Q: What does PBE give for half-Heusler MnNiSb (space group F-43m)?
A: The volume is 17.2 Å³/atom.
Experimentally, MnNiSb (F-43m) has a volume of 17.29 Å³/atom (diffraction).

Task: estimate the GFN1-xTB (tight binding) result for hexagonal ordered W0.5Mo0.5Se2 (space group P-6m2) (under biaxial strain of +1.2% in the (0001) plane).
Answer: volume 19.8 Å³/atom